With HSE, we obtain for NaAgCdPbO4 in I-4 a mean atomic volume of 16.9 A^3/atom. Calculations on Ga2NP in R3m (+1% uniaxial strain along [1-100]) with r²SCAN yield a mean atomic volume of 15.7 A^3/atom. With HSE, we obtain for AlBiO3 in C2/m (+1% biaxial strain in the (001) plane) a mean atomic volume of 12.3 A^3/atom. With GGA-PBEsol, we obtain for Ta7Pt in #139 a mean atomic volume of 17.2 A^3/atom. With GFN1-xTB (tight binding), we obtain for InAlPAs in R3m (-1% biaxial strain in the (0001) plane) a mean atomic volume of 23.4 A^3/atom. Calculations on Cd4Zn3S6Se in #160 (under 2 GPa) with r²SCAN yield a mean atomic volume of 22.6 A^3/atom. With r²SCAN+SOC, we obtain for Y2HfTi3Ir4 in #21 (uniaxial strain ∥ [100]: -1.6%) a mean atomic volume of 19.7 A^3/atom. With PET-MAD-S 1.6 (machine-learned potential), we obtain for Al5P2As3 in I-4m2 (+2% biaxial strain in the (110) plane) a mean atomic volume of 22.4 A^3/atom. Calculations on Sn3GeSi2 in #44 with PET-OMAD-S (machine-learned potential) yield a mean atomic volume of 27.3 A^3/atom. With GAM, we obtain for RhAsSe in #198 a mean atomic volume of 18.7 A^3/atom. Calculations on TiCr5Ga2 in #115 with HSE yield a mean atomic volume of 12.3 A^3/atom. With EAM (force field), we obtain for Pt4Ag in #12 a mean atomic volume of 15.2 A^3/atom. Calculations on NaNCO in #160 (under 7.5 GPa) with DFT-LDA yield a mean atomic volume of 11.0 A^3/atom. Experiment gives NaNCO (R3m) at ambient pressure a volume of 13.93 Å³/atom (diffraction). Calculations on HfTaSi in P4/nmm with rev-vdW-DF2 yield a mean atomic volume of 17.8 A^3/atom. With r²SCAN, we obtain for InNiF6 in #148 (uniaxial strain ∥ [0001]: +3%) a mean atomic volume of 12.8 A^3/atom. With GGA-PBEsol, we obtain for Hg5S4Te in I-4m2 a mean atomic volume of 27.0 A^3/atom.